Computed values

When Ba2SrCaTi4O12 [I4/mmm] is calculated with rigid-ion Morse (force field), the volume is 12.3 Å³/atom.

When HfCrN2 [P-6m2] is calculated with PET-OMat-S (machine-learned potential), the volume is 9.9 Å³/atom.

When TiTaMo2 [Imm2] (+2% biaxial strain in the (100) plane) is calculated with SevenNet-0 (machine-learned potential), the volume is 16.7 Å³/atom.

When Mo (molybdenum) (1.5 GPa) is calculated with DFT-PBE, the volume is 15.7 Å³/atom. In experiments on Mo (Im-3m) at ambient pressure, the volume is 15.59 Å³/atom (diffraction).

We ran rev-vdW-DF2 on WMoTe4 [P-3m1] and found that its volume is 25.4 Å³/atom.

When KAgBr2 [P-3m1] (at 1 GPa) is calculated with PET-OMat-S (machine-learned potential), the volume is 29.3 Å³/atom.

We ran DFT-PBE on CoFe [C2/m] and found that its volume is 11.4 Å³/atom. Experimentally, CoFe (Pm-3m) has a volume of 11.66 Å³/atom (diffraction).

When AgInSn2 [P-6m2] is calculated with SCAN, the volume is 25.7 Å³/atom.

When CsAgF3 perovskite [I4/mcm] is calculated with DFT-PBE, the volume is 18.8 Å³/atom. In experiments on it, the volume is 17.94 Å³/atom (diffraction).

We ran EAM (force field) on CoNi4Cu5 [P-6m2] and found that its volume is 11.5 Å³/atom.

We ran MACE-MPA-0+D3(BJ) (machine-learned potential) on GaAl6P7 [R3m] and found that its volume is 20.2 Å³/atom.

When K6Si2O7 [P21/c] ((100) biaxial strain, ε = +3%) is calculated with DFT-PBE, the volume is 18.4 Å³/atom. When unstrained K6Si2O7 (P21/c) is measured, the volume is 17.05 Å³/atom (diffraction).